Calculated properties

hcp Co (P63/mmc) by PBE => magnetization M 1.59 μB/atom; vs experiment: saturation moment per atom 1.7 μB (0 K)
CoGa$_2$Mn (I4/mmm), -1.5% axial strain in the [001] direction by PBEsol => magnetization M 0.00 μB/atom; vs experiment: unstrained CoGa2Mn (Fm-3m): saturation moment per atom 0.335 μB (5 K, magnetometry)
Cr3Se4, sheet by PBEsol => magnetization M 1.43 μB/atom
Au$_2$NiPt (P2/m), constrained to the PtPdAu$_2$ lattice by PBEsol => magnetization M 0.09 μB/atom
CoRu$_2$Sn (Fm-3m) by PBEsol => magnetization M 0.68 μB/atom
Mg$_4$NaO$_7$V (P6$_3$mc) by r2SCAN => magnetization M 0.00 μB/atom
neodymium cuprate (Nd<sub>2</sub>CuO<sub>4</sub>) (I4/mmm), +1.5% biaxial strain in the (001) plane by LDA => magnetization M 0.79 μB/atom
ordered ReSSe$_{0.5}$Te$_{0.5}$ (P3m1) by HSE06 => magnetization M 0.22 μB/atom
Ag3Co3Sn2 (P4mm) by revPBE => magnetization M 0.50 μB/atom
NiSbSc (F-43m), constrained to the HoNiSb lattice by r2SCAN => magnetization M 0.00 μB/atom
TaMo3S5Se3 (P3m1) by r²SCAN+rVV10 (remark: doubtful) => magnetization M 0.06 μB/atom
ordered CrCl$_{1.5}$I$_{1.5}$ (Amm2), constrained to the Ti$_2$Cl$_3$I$_3$ lattice by rev-vdW-DF2 => magnetization M 0.75 μB/atom
Ce$_2$InO$_6$Ru (P4/mmm) by PBEsol (remark: doubtful) => magnetization M 0.10 μB/atom
ordered MnS$_{0.5}$Te$_{0.5}$ (Pm), +1.5% strain along [100], no Poisson relaxation by r²SCAN+rVV10 => magnetization M 0.00 μB/atom
B$_2$GaMn$_2$ (Cmmm) by PBE => magnetization M 0.13 μB/atom
MnSnS3 (R3) by PBE => magnetization M 0.60 μB/atom
CuGe$_2$O$_5$Sn (P3m1), +1% isotropic strain within the (0001) plane by LDA => magnetization M 0.04 μB/atom
IrCo2Al (Immm), -1.5% uniaxial strain along [100] by LDA => magnetization M 0.78 μB/atom
CrPd$_3$ (R-3m) by r2SCAN (remark: not the ground state; doubtful) => magnetization M 0.85 μB/atom
Br$_2$MnO$_2$Ti (Pmm2), -1% isotropic strain within the (001) plane by r2SCAN => magnetization M 0.83 μB/atom
BiNa$_3$Ni$_2$O$_6$ (C2/m) by r2SCAN => magnetization M 0.33 μB/atom
CoRu$_2$ (P-3m1) by PW91 => magnetization M 0.39 μB/atom
Ba$_2$HfO$_6$Ru (P4/mmm), +0.8% isotropic strain within the (001) plane by LAK (remark: not the ground state) => magnetization M 0.22 μB/atom
CeAsO4 (I41/a), on the lattice of SmAsO4 by r2SCAN => magnetization M 0.17 μB/atom